{"compound": "RhCo2Ni", "space_group": "P4/mmm", "method": "WC", "net spin moment [μB per atom]": 1.20}
{"compound": "CaAg2GeO4", "space_group": "I-42m", "method": "DFT-LDA", "bulk modulus K [GPa]": 108}
{"compound": "CoPtGeSi", "space_group": "P21", "system": "+2.4% uniaxial strain along [100]", "method": "DFT (PBE)", "a-axis lattice constant [Å]": 4.996, "b lattice parameter [Å]": 4.567, "lattice parameter c [Å]": 4.964, "ρ [g/cm3]": 10.62, "avg. NN distance r_NN [Å]": 2.384, "min. Pt–1NN distance [Å]": 2.372}
{"compound": "RbAu3Se2", "space_group": "P-3m1", "method": "DFT (PBEsol)", "effective mass of electrons [m0]": 0.30}
{"compound": "LiPt2Sn", "space_group": "P63/mmc", "system": "+1.5% (0001) biaxial strain", "method": "DFT (PBE)", "average volume per atom [Å³ per atom]": 18.3}
{"compound": "InGaPAs", "space_group": "R3m", "system": "+1% (0001) biaxial strain", "method": "DFT (PBE)", "average volume per atom [Å³ per atom]": 25.6}
{"compound": "CaMn2As2", "space_group": "P-3m1", "system": "-1% (0001) biaxial strain", "method": "SevenNet-0 (machine-learned potential)", "strain-induced change in total energy [meV atom⁻¹]": 0.889, "⟨σ_∥⟩ (tension positive) [GPa]": -0.751}
{"compound": "tetragonal SRO", "space_group": "I4/mcm", "system": "+2% (001) biaxial strain", "measured": "unstrained SrRuO3 (perovskite, Pnma): ordered moment = 1.4 μB (for Ru, neutron diffraction)", "method": "RPBE", "density of states within about 0.2 eV of the Fermi energy [states/eV per atom]": 0.490, "electron spin polarization in an energy window around E_F [%]": -33.85, "maximum local spin moment [μ_B]": 1.267}
{"compound": "CsRbMnCl4", "space_group": "I4mm", "system": "FM state", "method": "PW91", "net spin moment [μB per atom]": 0.71}
{"compound": "NiCu7In4", "space_group": "P-3m1", "method": "revTPSS", "density of states within about 0.4 eV of the Fermi energy [states/eV per atom]": 0.266}
{"compound": "MnTi2SnO6", "space_group": "R3", "system": "-1% biaxial strain in the (0001) plane", "method": "DFT-LDA", "net spin moment [μB per atom]": 0.50}
{"compound": "RuNi3Si4", "space_group": "R3", "method": "PET-OMat-S (machine-learned potential)", "remark": "without LO-TO splitting", "highest-frequency Γ mode without LO–TO splitting [cm-1]": 407}
{"compound": "Fe4GaAlB4", "space_group": "Cmmm", "system": "FM state", "method": "DFT (PBEsol)", "calculated band-gap energy [eV]": 0.00}
{"compound": "hexagonal close-packed platinum", "measured": "Pt (Fm-3m): volume = 15.08 Å³/atom (diffraction)", "method": "PW91", "average volume per atom [Å³ per atom]": 15.8}
{"compound": "NbWSe4", "space_group": "P-6m2", "method": "vdW-DF-cx", "remark": "doubtful: it includes the strain energy of another functional's geometry", "formation energy per atom [eV/atom]": -0.73}
{"compound": "Zr2AgC", "space_group": "P63/mmc", "method": "DFT-LDA", "remark": "doubtful: it includes the strain energy of another functional's geometry", "formation energy per atom [eV/atom]": -0.48}
{"compound": "In3Ga3AlP7", "space_group": "R3m", "method": "DFT (PBE)", "direction-averaged hole mass m_h (harmonic mean) [m0]": 0.190}
{"compound": "Be2ZnCdO4", "space_group": "Pm", "system": "-1.5% axial strain along [100] at fixed cross-section", "method": "DFT (PBEsol)", "strain-induced change in total energy [meV atom⁻¹]": 1.868, "uniaxial tensile stress (negative in compression) [GPa]": -3.557}
{"compound": "Hf2ZrNbO8", "space_group": "Amm2", "system": "+1% (010) biaxial strain", "method": "rev-vdW-DF2", "remark": "doubtful: the average over energy may be far from the value at the Fermi level itself, and can even change the other way", "density of states within about 0.4 eV of the Fermi energy [states/eV per atom]": 0.302}
{"compound": "Ti2MnFe", "space_group": "P4/mmm", "system": "+2.25% biaxial strain in (001), no Poisson relaxation", "method": "DFT (PBE)", "avg. NN distance r_NN [Å]": 2.610, "min. Fe–1NN distance [Å]": 2.610, "longest Fe–neighbour distance in the first coordination sphere [Å]": 2.610}
{"compound": "Pd3Bi2Se2", "space_group": "C2/m", "system": "+1% biaxial strain in the (100) plane", "measured": "Pd3Bi2Se2 (C2/m): a = 11.748, b = 8.433, c = 8.422 Å (293 K, X-ray powder diffraction, on the paper's own axes)", "method": "DFT (PBE)", "a-axis lattice constant [Å]": 11.93, "b lattice parameter [Å]": 8.654, "lattice parameter c [Å]": 8.622, "ρ [g/cm3]": 9.283, "avg. NN distance r_NN [Å]": 2.599, "min. Se–1NN distance [Å]": 2.486}
{"compound": "spinel Y2CdS4", "space_group": "Fd-3m", "method": "PET-OMAD-S (machine-learned potential)", "average volume per atom [Å³ per atom]": 24.6}
{"compound": "In2Ga2AlAs5", "space_group": "R3m", "system": "+3% (0001) biaxial strain", "method": "DFT (PBEsol)", "a-axis lattice constant [Å]": 4.251, "lattice parameter c [Å]": 49.90, "ρ [g/cm3]": 4.916, "avg. NN distance r_NN [Å]": 2.518, "min. As–1NN distance [Å]": 2.451, "longest As–neighbour distance in the first coordination sphere [Å]": 2.639}
{"compound": "Zn2SeTe", "space_group": "P3m1", "measured": "ZnSe0.5Te0.5 (alloy, F-43m): band gap = 2.12 eV", "method": "PBE0", "calculated direct band gap [eV]": 2.068}